First-principles data

| crystal | space group | experiment | theory | remark | result |
|---|---|---|---|---|---|
| Re$_{2}$C | P6$_{3}$/mmc | - | vdW-DF2 | - | isotropic modulus of rigidity 222 GPa; isotropic Young's modulus 547 GPa; ν (polycrystalline) 0.228; C11 610 GPa; C12 179 GPa; C13 165 GPa |
| half-Heusler HfNiSn | F-43m | shear modulus 65.9 GPa (half-Heusler, isotropic polycrystal, printed as c44, RUS), Young's modulus 161.1 GPa (half-Heusler, polycrystal, RUS), Poisson's ratio 0.223 (half-Heusler, polycrystal, hot-pressed) | r2SCAN+D3 | - | isotropic modulus of rigidity 89.3 GPa; isotropic Young's modulus 222 GPa; ν (polycrystalline) 0.241; C11 274 GPa; C12 76.8 GPa; C13 76.8 GPa |
| molybdenum(II) iodide | Cmce | a = 15.803, b = 12.562, c = 12.562 Å (diffraction, on the paper's own axes) | r2SCAN | - | unit-cell parameter a 16.666 Å; unit-cell parameter b 12.799 Å; c 12.792 Å |
| B2 cobalt monoaluminide | Pm-3m | bulk modulus 162 GPa | PBE+D3 | - | bulk modulus B 195 GPa |
| skutterudite iridium triarsenide | - | - | r2SCAN+rVV10, corrected for spin-orbit coupling | - | formation energy per atom -0.48 eV atom⁻¹ |
| MgAl2O4 spinel | Fd-3m | volume 9.42 Å³/atom (diffraction) | r2SCAN | - | average volume per atom 9.4 Å³/atom |
| NaBa$_{4}$Sb$_{3}$O$_{12}$ | Im-3m | volume 14.18 Å³/atom (298 K, diffraction) | revPBE+D3 | - | average volume per atom 14.5 Å³/atom |
| YBCO (Ba2YCu3O7) | - | formation enthalpy -2660 kJ/mol (solution calorimetry) | LAK | - | formation energy per atom -2.10 eV atom⁻¹ |
| cubic Laves phase lanthanum dialuminide | - | C11 144 GPa | r2SCAN | - | isotropic modulus of rigidity 48.9 GPa; isotropic Young's modulus 119 GPa; ν (polycrystalline) 0.220; C11 149 GPa; C12 32.1 GPa; C13 32.1 GPa |
| melilite-type Sr$_{2}$CdGe$_{2}$OS$_{6}$ | - | - | SCAN | - | formation energy per atom -1.39 eV atom⁻¹ |
| skutterudite CeRu4P12 | - | a = 8.038 Å (X-ray diffraction) | vdW-DF-cx | - | unit-cell parameter a 8.037 Å |
| CeS | Fm-3m | a = 5.77 Å (NaCl type) | LAK | - | unit-cell parameter a 5.899 Å |
| antimony telluride iodide | C2/m | formation enthalpy -55.9 kJ/mol (at 298 K, by electromotive force measurements) | rev-vdW-DF2 | - | formation energy per atom -0.23 eV atom⁻¹ |
| ceria (ceric oxide) | - | highest zone-centre phonon 462 cm⁻¹ (cubic fluorite, powder, Raman spectroscopy) | BEEF-vdW | without LO-TO splitting | highest Γ-point phonon frequency 406 cm⁻¹ |
| kotoite-type trimagnesium diborate | - | static permittivity 7.2 (ceramic, at 16 GHz) | HSE06+D3 | - | static relative permittivity 6.9 |
| NaCeP$_{2}$Se$_{6}$ | P2$_{1}$/c | - | revPBE+D3 | - | unit-cell parameter a 11.835 Å; unit-cell parameter b 7.529 Å; c 11.489 Å; lattice parameter β 111.47 ° |